Comparing methods with experiment: bulk modulus

### PbTiO3 (P4mm)
| source | value | notes |
|---|---|---|
| PBEsol | 84.89 GPa | calculated |
| lab | 85.7 GPa | tetragonal perovskite, X-ray diffraction |
| lab | 82.4 GPa | tetragonal perovskite, 298 K, Birch-Murnaghan fit with K0' fixed at 4, high-pressure X-ray diffraction |

### ZrS2 (P-3m1)
| source | value | notes |
|---|---|---|
| r²SCAN+rVV10 | 37.71 GPa | calculated |
| vdW-DF-cx | 41.08 GPa | calculated |
| LDA | 46.02 GPa | calculated |
| vdW-DF-C09 | 44.46 GPa | calculated |
| PBE+D3(BJ) | 39.31 GPa | calculated |
| lab | 32.7 GPa | powder, synchrotron XRD without pressure medium |

### Th2S3-type Ti2O3 (Pnma)
| source | value | notes |
|---|---|---|
| PBE | 234 GPa | calculated |
| r²SCAN+rVV10 | 265 GPa | calculated |
| r²SCAN+U | 209 GPa | calculated |
| r2SCAN | 258 GPa | calculated |
| lab | 296 GPa | powder, synchrotron X-ray diffraction in a diamond anvil cell |
| lab | 258.3 GPa | powder, synchrotron X-ray diffraction under pressure |

### HgF2 (Fm-3m)
| source | value | notes |
|---|---|---|
| PBEsol | 101.6 GPa | calculated |
| r2SCAN | 105 GPa | calculated |
| LDA | 119.7 GPa | calculated |
| revPBE+D3 | 119.1 GPa | calculated |
| PBE | 85.8 GPa | calculated |
| lab | 94.4 GPa | powder, high-pressure X-ray diffraction |